Computed values

half-Heusler ErNiBi was studied in N12, where its average volume per atom equals 22.4 Å3/atom.
Na2PdCl6 in R-3 was studied in rev-vdW-DF2 (remark: doubtful), where its directionally averaged hole effective mass (harmonic mean) equals 1.401 m₀.
Within SevenNet-0 (machine-learned potential), TiCuPtAl in F-43m (remark: doubtful: it relaxed to a cell whose proportions differ from the given one's by over 8%) is found to have a bulk modulus of 170 GPa.
Within DD-RSH-CAM, WSe2 in P-6m2 (+3% biaxial strain in the (0001) plane, other dimensions held) is found to have a calculated VBM–CBM gap of 1.39 eV. Experimentally, unstrained WSe2 (2H) has a band gap of 1.2 eV (indirect, bulk, approximate).
NbRu2Al in P4/mmm (P4/mmm order with 67% unlike pairs) was studied in PET-OMat-S (machine-learned potential), where its configurational energy (Fm-3m ordering taken as zero) equals 66.48 meV per atom.
Ag2Zn3Ga3 in R32 was studied in PET-OMat-S (machine-learned potential), where its formation energy equals -0.01 eV atom⁻¹.
Be2Ge2PSbAs2 in P1 (P1 order with 67% unlike pairs) was studied in MACE-MPA-0 (machine-learned potential), where its average volume per atom equals 20.8 Å3/atom.
Within LDA, LaY2B6 in R-3m (+2% biaxial strain in the (0001) plane) is found to have an average DOS within approximately ±0.2 eV of the Fermi level of 0.418 states/eV per atom.
Within PET-OMat-S (machine-learned potential), Pd20AgAu3 in I4/mmm (+1.6% uniaxial strain along [110]) is found to have a strain energy per atom of 0.658 meV per atom and an applied uniaxial stress (σ > 0 for tension) of 0.842 GPa.
Within HSE06+D3(BJ), C12H9NOS2 in P21/c (at 2 GPa) is found to have an average volume per atom of 9.6 Å3/atom. As measured, C12H9NOS2 (P21/c) at ambient pressure has a volume of 11.04 Å³/atom (100 K, diffraction).
TiNbRu2Co2 in Imm2 (+0.75% biaxial strain in the (010) plane) was studied in r2SCAN, where its a-axis length equals 4.808 Å, its unit-cell edge length b equals 4.946 Å, its unit-cell parameter c equals 6.974 Å, its crystal density equals 9.227 g/cc, its nearest-neighbor distance averaged over all atoms equals 2.552 Å and its distance from titanium to the closest atom in its first coordination shell equals 2.808 Å.
Within LDA, Ti6RhPd in Pm-3 (remark: doubtful: the average over energy may be far from the value at the Fermi level itself, and can even change the other way) is found to have an average DOS within approximately ±0.2 eV of the Fermi level of 1.470 states/eV per atom.
Within HISS, MnFe4Al3 in P4/mmm (remark: doubtful: it relaxed to a cell whose proportions differ from the given one's by over 8%) is found to have a calculated VBM–CBM gap of 0.00 eV.
Within r2SCAN, PdPt3Si4 in P-1 is found to have a formation energy of -0.66 eV atom⁻¹.
Fe3Mo in Pm-3n was studied in PET-OMat-S (machine-learned potential), where its polycrystalline longitudinal sound velocity equals 5.988 km/s, its polycrystalline transverse sound velocity equals 3.158 km/s and its elastic Debye temperature θ_D equals 453.0 K.
Within PBEsol+D3, In3Ga2PAs4 in Cm (remark: doubtful: the gap is so narrow that the bands may be crossed or inverted) is found to have a calculated smallest valence-to-conduction band gap at the same k-point of 0.104 eV.
Within LAK, WAs2 in Pa-3 is found to have an average DOS within approximately ±0.4 eV of the Fermi level of 1.223 states/eV per atom.
Sn4BiAs2 in P1 was studied in PBEsol, where its average DOS within approximately ±0.4 eV of the Fermi level equals 0.291 states/eV per atom.
Within PBEsol, Cs4NiPtSe4 in Cm is found to have a formation energy of -0.82 eV atom⁻¹.
Within PET-OMAD-S (machine-learned potential), BeHgZn2Se4 in R3m (remark: without LO-TO splitting) is found to have a highest phonon wavenumber at q = 0 (without LO–TO splitting) of 516 cm^-1.
Within AM05, V3Re3Sb2 in R32 (remark: doubtful: it includes the strain energy of another functional's geometry) is found to have a formation energy of 0.11 eV atom⁻¹.
Within r2SCAN, BaSrSn2Se4 in P2/m (remark: doubtful) is found to have a directionally averaged hole effective mass (harmonic mean) of 0.335 m₀.
Hf3S3Se2Te in P3m1 was studied in r2SCAN+rVV10, where its average DOS within approximately ±0.2 eV of the Fermi level equals 0.178 states/eV per atom.
Within PET-OMAD-S (machine-learned potential), K4AuI2Cl in Cmmm is found to have an average volume per atom of 38.7 Å3/atom.
Within HSE06, InAl2N2As in P3m1 is found to have an average DOS within approximately ±0.2 eV of the Fermi level of 0.064 states/eV per atom.
Sb4Ta2O11 in P-1 (+1.5% biaxial strain in the (001) plane) was studied in AK13 (remark: doubtful), where its conduction-band effective mass equals 1.41 m₀.
Within r2SCAN, TiPdNiAl in P-6m2 (-2% biaxial strain in the (10-10) plane) is found to have a unit-cell parameter c of 7.816 Å, a crystal density of 7.043 g/cc, a nearest-neighbor distance averaged over all atoms of 2.479 Å, a distance from titanium to the closest atom in its first coordination shell of 2.590 Å, a maximum first-shell bond length around titanium of 2.973 Å and a strain perpendicular to the (10-10) plane of 1.845 %.
Within HSEsol, Li2MgY3S6 in C2/m is found to have an average DOS within approximately ±0.4 eV of the Fermi level of 0.205 states/eV per atom.
Within HSE06, Co6CuAg in Pmm2 (at 2.5 GPa) (remark: doubtful: the cells may be in different spin or electronic states, so their differences needn't come from the stated change) is found to have a magnetization M of 1.48 Bohr magnetons per atom.
KAsHf2O6 in Amm2 (at 6 GPa) was studied in r2SCAN, where its calculated VBM–CBM gap equals 3.88 eV.
Within r2SCAN, Zn8S5Se2Te in P3m1 is found to have a formation energy of -0.86 eV atom⁻¹.
Within LDA, Ga3SbAs4 in P3m1 (on the lattice of Ga3AlAs4) is found to have a calculated VBM–CBM gap of 0.00 eV.